Simulation summary

Compound, Space group, Case, observed, Method, Remark, Result
ordered Ge0.5Si0.5O2, C2, -0.75% isotropic strain within the (001) plane, -, PBE, -, largest O–ligand distance in the first coordination shell 1.757 angstrom; (001) out-of-plane strain 0.187 %
SnO2, P4_2/nmc, -, SnO2 (P42/mnm): band gap = 3.5 eV (n-type electrode), PW91, -, calculated VBM–CBM gap 1.15 eV
Sb2Se2Te, -, "sheet, +0.75% biaxial strain in its plane", -, PBEsol, doubtful, electron affinity 4.89 eV
ZrTiSeS3O2, -, atomically thin sheet, -, PBEsol, doubtful, IP 5.20 eV
ordered WReSe3.5Te0.5, Pm, -, -, LDA, doubtful: it includes the strain energy of another functional's geometry, heat of formation -0.37 eV/atom
SnO, -, "atomically thin sheet, +1.2% uniaxial strain along the shortest lattice vector", -, PBE, without LO-TO splitting, ω_max(Γ) 508 cm-1
AlTaO4, Cmc2_1, -, -, PBE, -, calculated minimum direct band gap 3.429 eV
Pb3SnRu2O9, P4/mmm, +4.5% isotropic strain within the (001) plane, -, PBEsol, -, cell volume per atom 13.2 Å³ per atom
YAl2, Fd-3m, -, -, PBEsol, -, electronic DOS in a window of about ±0.2 eV centered on the Fermi energy 0.618 states/eV per atom
HfZrNbN3, P-3m1, "P-3m1 ordering, 0% unlike pairs", -, optB86b-vdW, doubtful: it includes the strain energy of another functional's geometry, heat of formation -1.69 eV/atom
ordered AlAs0.5Sb0.5, P-4m2, with the lattice vectors of Al2PSb, -, PBEsol, -, mean NN distance 2.483 angstrom; average As-site bond length (4 nearest neighbors) 2.450 angstrom
orthorhombic BaTiO3, -, +1.2% isotropic strain within the (100) plane, unstrained BaTiO3 (Amm2): volume = 12.87 Å³/atom (diffraction), rigid-ion Morse (force field), doubtful, cell volume per atom 13.0 Å³ per atom
Sr3HfSn2S9, Cmmm, -, -, PBE, -, calculated VBM–CBM gap 0.00 eV
Fe6Co6PtNi, P4mm, [100] axis strained uniaxially by +3%, -, EAM (force field), -, cell volume per atom 11.5 Å³ per atom
Tl3PBr6, Fm-3m, at a pressure of 1 GPa, -, LDA, -, calculated VBM–CBM gap 0.31 eV
PtTiMo2Te8, Pmm2, -, -, vdW-DF-cx, doubtful: it includes the strain energy of another functional's geometry, heat of formation -0.22 eV/atom